1. YZn3As3 (space group P63/mmc): SOGGA11 (remark: doubtful: it includes the strain energy of another functional's geometry) heat of formation -0.66 eV/atom
2. Hf4Se3S5 (space group P3m1): optB88-vdW heat of formation -1.72 eV/atom
3. Zn₃HgS₂Te₂ (space group P3m1): r2SCAN+SOC heat of formation -0.54 eV/atom
4. RhRuFeGe (space group F4̄3m): PBEsol heat of formation -0.23 eV/atom
5. Ru₄SrBaP₄ (space group Cmmm): HSE06 heat of formation -1.09 eV/atom
6. Ti₃N₄ (space group R3̄m): PBEsol heat of formation -1.40 eV/atom
7. Sn₂ZnPb₃Te₆ (space group Amm2): rev-vdW-DF2 heat of formation -0.31 eV/atom
8. Ag₂KPTe₄ (space group I4̄2m): WC heat of formation -0.11 eV/atom
9. Al₂NP (space group P3m1): r2SCAN+D3(BJ) heat of formation -0.82 eV/atom
10. Pt₃HfMg₂ (space group P4/mmm): r2SCAN+SOC heat of formation -0.95 eV/atom
11. InNi₂Ti₂Sb (space group I4̄2d): PBEsol heat of formation -0.52 eV/atom
12. GaInCo₄Y₄ (space group C2/m): LDA (remark: doubtful: it includes the strain energy of another functional's geometry) heat of formation -0.37 eV/atom
13. Sn₂V₂Y (space group I4/mmm): PBEsol heat of formation -0.21 eV/atom
14. InCu₂BTe₂Se₂ (space group P1): PET-OMAD-S (machine-learned potential) heat of formation -0.11 eV/atom
15. RuV₅Ge₂ (space group P4̄m2): LDA (remark: doubtful: it includes the strain energy of another functional's geometry) heat of formation -0.46 eV/atom
16. Ge₂S₃Te (space group P3m1): SevenNet-0 (machine-learned potential) (remark: doubtful: it includes the strain energy of another functional's geometry) heat of formation -0.19 eV/atom
17. W2MnSe4Te2 (space group P3m1): optB88-vdW (remark: not the ground state) heat of formation -0.35 eV/atom
18. GaZnTiIn (space group Pmmm): PET-MAD-S 1.6 (machine-learned potential) heat of formation -0.26 eV/atom
19. AuHf (space group P4/nmm): MS2 heat of formation -0.58 eV/atom
20. Ga₄Pt₂ScSr (space group Amm2): TPSS (remark: doubtful: it includes the strain energy of another functional's geometry) heat of formation -0.74 eV/atom
21. LaCd2 (space group Fd-3m): OFR2 heat of formation -0.37 eV/atom
22. wurtzite HgTe (space group P63mc): LDA (remark: doubtful: it includes the strain energy of another functional's geometry) heat of formation -0.15 eV/atom; vs measured: HgTe (cubic, F-43m): formation enthalpy -32.2 kJ/mol (298 K)
23. Ru2Ni (space group P-62m): HSE06 (remark: doubtful: it includes the strain energy of another functional's geometry) heat of formation 0.24 eV/atom
24. Hg₃Cd₂MgTe₆ (space group P3m1): r2SCAN heat of formation -0.46 eV/atom
25. Al₂RhRu₂Ti (space group Cmmm): r2SCAN+rVV10 heat of formation -0.92 eV/atom
26. AlCuCoTa (space group Pmm2): WC heat of formation -0.06 eV/atom
27. B2 RhAl (space group Pm-3m): MACE-MPA-0 (machine-learned potential) heat of formation -1.11 eV/atom; vs measured: formation enthalpy -212.7 kJ/mol (powder, direct synthesis calorimetry)
28. NaLiSn2I6 (space group R3): LDA (remark: doubtful: it includes the strain energy of another functional's geometry) heat of formation -1.09 eV/atom
29. MoWTa₂N₄ (space group Pmm2): TM heat of formation -0.76 eV/atom
30. Sn₂CaBaO₆ (space group Imm2): LDA (remark: doubtful: it includes the strain energy of another functional's geometry) heat of formation -2.55 eV/atom
31. InIr₂Mg (space group P4/mmm): PET-OMat-S (machine-learned potential) heat of formation -0.24 eV/atom
32. IrHf₇ (space group I4/mmm): PBEsol heat of formation -0.13 eV/atom